Simulation summary

VFe2In (space group Fm-3m), cell parameters taken from VFe2Al | DFT (LDA) (remark: doubtful: the average over energy may be far from the value at the Fermi level itself, and can even change the other way) | density of states N(E) averaged over approximately E_F ± 0.2 eV 0.343 states/eV per atom
RuAl (space group P63/mmc) | DFT (r2SCAN) | V/N 14 Å^3/atom [experimental value: RuAl (Pm-3m): volume 13.39 Å³/atom (diffraction)]